Calculated properties

When NaAgZnO2 (I4mm) (external pressure of 7.5 GPa) is calculated with RPBE, the volume is 14 Å³ per atom.
We ran DFT (PBEsol) on Mo6PtAl (Pm-3) (+0.75% [111] uniaxial strain) and found that its volume is 15 Å³ per atom.
We ran DFT (r2SCAN) on a 2D form of ZrPtS2Se2 (remark: doubtful) and found that its electron affinity is 4.9 eV.
We ran PET-OMat-S (machine-learned potential) on Sc2InAlN4 (Cmmm) (remark: without LO-TO splitting) and found that its highest zone-center phonon frequency is 643 cm⁻¹.
We ran DFT (PBE) on Tl2Ba2CuO6 (I4/mmm) and found that its volume is 17 Å³ per atom. In experiments on Tl2Ba2CuO6 (Cmce), the volume is 15.87 Å³/atom (diffraction).
When HfSnS4 (Cm) is calculated with DFT (r2SCAN), the mean distance from the S site to its first shell of neighbours is 2.575 Å.
We ran DFT (PBE) on HfWO4 (I-4m2) and found that its density is 9.237 g/cm³, its mean distance to the nearest neighbour is 2.027 Å, its lattice constant a is 4.033 Å, its lattice constant c is 9.425 Å and its mean distance from the W site to its 6 nearest neighbours is 2.042 Å.
When barium sulfide (BaS) (Fm-3m) (in the unit cell of PbS) is calculated with DFT (PBE) (remark: without LO-TO splitting), the highest zone-center phonon frequency is 201 cm⁻¹. Measurements on unstrained BaS (NaCl type, Fm-3m) find a zone-centre TO phonon of 158 cm⁻¹.
We ran HSE06@PBE on β-sodium disulfide and found that its calculated band gap is 2.4 eV.
When B1 aluminum nitride (external pressure of 6 GPa) is calculated with GW (G₀W₀@PBE), the calculated band gap is 6.3 eV. In experiments on AlN (2H, P63mc) at ambient pressure, the band gap is 6.2 eV (direct).
We ran PET-MAD-S 1.6 (machine-learned potential) on Ag2NiSn (F-43m) (-1% [001] uniaxial strain) and found that its volume is 16 Å³ per atom.
When iridium ditelluride (IrTe2) (P-3m1) ((11-20) in-plane biaxial strain of +1.5%, no out-of-plane cell relaxation) is calculated with rev-vdW-DF2, the density of states within about 0.2 eV of the Fermi level is 0.685 states/eV per atom, the mean Fermi velocity is 4.695 10⁵ m/s, the energy relative to the unstrained cell is 4.156 meV/atom and the mean in-plane stress, positive in tension is 1.619 GPa.
When Ti2CoCu (P4/mmm) (+1% biaxial strain in the (100) plane) is calculated with DFT (PBEsol), the net magnetic moment is 0.1 μB per atom.
We ran DFT (PBEsol) on Cr3Ge (Pm-3n) ((001) biaxial strain, ε = -1%) and found that its density of states within about 0.2 eV of the Fermi level is 0.771 states/eV per atom.
We ran DFT (PBEsol) on InAlPSb (Pmm2) (under uniaxial strain of +2.4% in the [001] direction, other dimensions fixed) (remark: without LO-TO splitting) and found that its highest zone-center phonon frequency is 351 cm⁻¹.
When CrMoN2 (P-3m1) is calculated with DFT (r2SCAN), the density of states within about 0.2 eV of the Fermi level is 0.647 states/eV per atom and the mean Fermi velocity is 4.470 10⁵ m/s.
When Ba2ZrTiO6 (P4/mmm) ((001) biaxial strain, ε = +1%) is calculated with DFT (PBE), the lattice constant a is 5.881 Å, the lattice constant c is 4.129 Å, the density is 5.928 g/cm³, the mean distance to the nearest neighbour is 2.213 Å, the shortest distance from Ba to its first shell of neighbours is 2.931 Å and the longest distance from Ba to its first shell of neighbours is 2.940 Å.
We ran SevenNet-l3i5 (machine-learned potential) on YSc2AlN4 (I4/mmm) and found that its lowest optical phonon at the zone centre (negative if imaginary) is -220.4 cm⁻¹.
We ran DFT (PBEsol) on ordered W0.125Mo0.875N (P-6m2) (remark: doubtful: the average over energy may be far from the value at the Fermi level itself, and can even change the other way) and found that its density of states within about 0.4 eV of the Fermi level is 0.394 states/eV per atom.
When disilicon dinitride oxide (Si2N2O) (Cmc2_1) is calculated with DFT (PBEsol), the formation energy is -1.8 eV per atom. In experiments on Si2N2O (Cmc21), the formation enthalpy is -925 kJ/mol (sinoite, 298.15 K).
When Ca2TiVO6 (P4/mmm) is calculated with DFT (r2SCAN), the volume is 11 Å³ per atom.
When TiSiC2 (R3m) is calculated with GW (G₀W₀@PBE), the calculated smallest direct gap is 1.915 eV.
When CoNi3Ge2Si2 (Pm) is calculated with SevenNet-0 (machine-learned potential) (remark: without LO-TO splitting), the highest zone-center phonon frequency is 351 cm⁻¹.
We ran LDA (VWN) on AgCu2Sn (R-3m) (at 3 GPa) and found that its density of states within about 0.2 eV of the Fermi level is 0.230 states/eV per atom.
We ran GW (G₀W₀@PBEsol) on Sn2Ge2SSe3 (Pm) (+2.4% [100] uniaxial strain) and found that its calculated smallest direct gap is 1.183 eV.
We ran DFT (PBEsol) on NbMoN2 (P-3m1) ((0001) biaxial strain, ε = +1.5%) and found that its density of states within about 0.2 eV of the Fermi level is 0.455 states/eV per atom, its energy relative to the unstrained cell is 9.195 meV/atom and its mean in-plane stress, positive in tension is 9.974 GPa.
We ran PET-OMat-S (machine-learned potential) on Nb5N6 (P6_3/mcm) ((11-20) biaxial strain, ε = -1.5%) and found that its energy relative to the unstrained cell is 8.370 meV/atom and its mean in-plane stress, positive in tension is -7.990 GPa.
When MoCoSi4 (R-3m) is calculated with DFT (PBEsol), the density is 5.292 g/cm³, the mean distance to the nearest neighbour is 2.305 Å, the lattice constant a is 3.617 Å, the lattice constant c is 22.20 Å and the mean distance from the Mo site to its 8 nearest neighbours is 2.607 Å.
When Ga2S2Te (I4_1md) (external pressure of 1 GPa) is calculated with HSE06@PBE, the calculated band gap is 2.8 eV.
When ordered Hf0.25Zr0.75O2 (P1) (+3% [001] uniaxial strain) is calculated with MACE-MPA-0+D3(BJ) (machine-learned potential), the volume is 12 Å³ per atom.
We ran DFT (PBE) on Pt4Pd (C2/m) (+1% biaxial strain in the (001) plane) and found that its calculated band gap is 0.0 eV.
We ran MACE-MPA-0 (machine-learned potential) on Hf2S3Se (Imm2) (remark: without LO-TO splitting) and found that its highest zone-center phonon frequency is 321 cm⁻¹.